First-principles data

cesium hydroselenate (CsHSeO₄) (No. 14) | DFT (r2SCAN) | atomic volume 18 Å³/atom
Sr₅V₃O₁₃ (No. 176) | r²SCAN+U | atomic volume 16 Å³/atom
wurtzite cadmium monosulfide (No. 186) | r²SCAN+rVV10 | atomic volume 25 Å³/atom [expt.: volume 25.12 Å³/atom (diffraction)]
MnCo₅Ga₄ (No. 166) | DFT (r2SCAN) | atomic volume 12 Å³/atom
NaLiZnS₂ (No. 156) | DFT (r2SCAN) | atomic volume 18 Å³/atom
barium yttrium tantalate (Ba₂YTaO₆) (No. 87) | r²SCANh | atomic volume 15 Å³/atom
Mn₂Pd₃ (No. 139) | DFT (r2SCAN) | atomic volume 15 Å³/atom
tungsten aluminium boride MAB phase | DFT (r2SCAN) | atomic volume 12 Å³/atom
SbSiTe₃ (No. 148) | DFT (r2SCAN) | atomic volume 34 Å³/atom
TiTa₂B₂ (No. 127) | DFT (r2SCAN) | atomic volume 12 Å³/atom
Fe₇Ni₅ (No. 12) | DFT (r2SCAN) | atomic volume 11 Å³/atom
gamma-copper monoiodide | r²SCANh | atomic volume 28 Å³/atom [expt.: volume 29.08 Å³/atom (diffraction)]
alpha-Al₄SiC₄ | r²SCAN+rVV10 | atomic volume 11 Å³/atom [expt.: volume 11.20 Å³/atom (298 K, diffraction)]
YVO₃ (No. 62) | r²SCANh | atomic volume 11 Å³/atom [expt.: volume 11.14 Å³/atom (diffraction)]
Fe₃Zn (No. 65) | DFT (r2SCAN) | atomic volume 12 Å³/atom
KMn₃O₆ (No. 12) | r²SCAN+U | atomic volume 14 Å³/atom
Si2C6H18S (C2/c) | DFT (r2SCAN) | atomic volume 11 Å³/atom [expt.: volume 10.43 Å³/atom (100 K, diffraction)]
LiCo(PO₄)(OH) (No. 2) | DFT (r2SCAN) | atomic volume 9 Å³/atom
Mg₄TiN₄ (No. 2) | DFT (r2SCAN) | atomic volume 12 Å³/atom
LaPt6B2 (P6/mmm) | DFT (r2SCAN) | atomic volume 17 Å³/atom
Mn₅FeCo₆ (No. 65) | DFT (r2SCAN) | atomic volume 11 Å³/atom
TiCr₂Ni₉ (No. 139) | DFT (r2SCAN) | atomic volume 11 Å³/atom
Sb3AsTe3 (R-3m) | DFT (r2SCAN) | atomic volume 32 Å³/atom
Pt₉Cu₃B₅ (No. 189) | DFT (r2SCAN) | atomic volume 12 Å³/atom